First-principles data

1. GaP (space group P63/mmc): LDA mean atomic volume 23.5 Å³ per atom [experiment: GaP (F-43m): volume = 20.24 Å³/atom (diffraction)]
2. ordered Sn0.5Si1.5GeC (space group Pmm2): PBEsol mean atomic volume 16.4 Å³ per atom
3. Ge2SiC (space group P-6m2), at 6 GPa: GFN1-xTB (tight binding) mean atomic volume 15.9 Å³ per atom
4. EuZnAlP2 (space group P21/m), uniaxial strain ε = +0.75% along [010]: SevenNet-0 (machine-learned potential) mean atomic volume 20.3 Å³ per atom
5. ordered Mg0.5Zn0.5Se (space group Cm), uniaxial strain ε = +2.4% along [001]: PBE mean atomic volume 26.0 Å³ per atom
6. CuGa2SiN4 (space group P-6m2): PET-MAD-S 1.6 (machine-learned potential) mean atomic volume 10.3 Å³ per atom
7. Fe2Co3Ag3 (space group P4mm), uniaxial strain ε = -0.75% along [001]: LDA mean atomic volume 12.6 Å³ per atom
8. TiW5 (space group Cmmm), pressurized to 3 GPa: PBEsol mean atomic volume 15.5 Å³ per atom
9. PtHgIn (space group P3m1), (0001) in-plane biaxial strain of -2.4%: PBEsol mean atomic volume 21.2 Å³ per atom
10. gamma-MoC (space group P-6m2), -0.5% uniaxial strain along [0001]: PBE mean atomic volume 10.4 Å³ per atom
11. Pb3Se2Te (space group C2/c): LDA mean atomic volume 28.7 Å³ per atom
12. ordered Sc0.8In0.2N (space group Immm), (010) in-plane biaxial strain of -0.8%: PBE mean atomic volume 11.6 Å³ per atom
13. PtNiSi2 (space group Pmc21), pressurized to 10 GPa: r2SCAN mean atomic volume 12.8 Å³ per atom
14. AuTe2I (space group Pmma): PBE mean atomic volume 32.3 Å³ per atom [experiment: volume = 30.24 Å³/atom (diffraction)]
15. hexagonal Li3P (space group P63/mmc): CHGNet 0.3.0 (machine-learned potential) mean atomic volume 14.9 Å³ per atom [experiment: volume = 14.63 Å³/atom (167 K, diffraction)]
16. LuNbO4 (space group P2/c): MACE-MPA-0 (machine-learned potential) mean atomic volume 12.1 Å³ per atom
17. B20 NiSi (space group P213): PET-MAD-S 1.6 (machine-learned potential) mean atomic volume 11.2 Å³ per atom [experiment: NiSi (Pnma): volume = 12.09 Å³/atom (diffraction)]
18. Be2MgZn2O5 (space group Cm), (001) in-plane biaxial strain of -3%: PBEsol mean atomic volume 9.4 Å³ per atom
19. YAl2Si2 (space group P-3m1), at 8 GPa: r2SCAN mean atomic volume 18.5 Å³ per atom [experiment: YAl2Si2 (P-3m1) at ambient pressure: volume = 20.06 Å³/atom (diffraction)]
20. ordered In0.5Ga0.5P0.5Sb0.5 (space group R3m), (0001) in-plane biaxial strain of -1%: PBEsol mean atomic volume 26.6 Å³ per atom
21. ordered Mg0.5Hg0.5 (space group R-3m): PBEsol mean atomic volume 21.5 Å³ per atom [experiment: Mg0.5Hg0.5 (Pm-3m): volume = 20.35 Å³/atom (diffraction)]
22. 2H-Ag, (0001) in-plane biaxial strain of +1.5%: EAM (force field) mean atomic volume 17.4 Å³ per atom [experiment: unstrained Ag (P63/mmc): volume = 17.81 Å³/atom (diffraction)]
23. ordered AlP0.5Sb0.5 (space group R3m), (0001) in-plane biaxial strain of -2%: PET-OMat-S (machine-learned potential) mean atomic volume 24.6 Å³ per atom
24. Ge2Sb2Te5 (space group P1), P1 order with 44% unlike pairs: PET-OMAD-S (machine-learned potential) mean atomic volume 29.7 Å³ per atom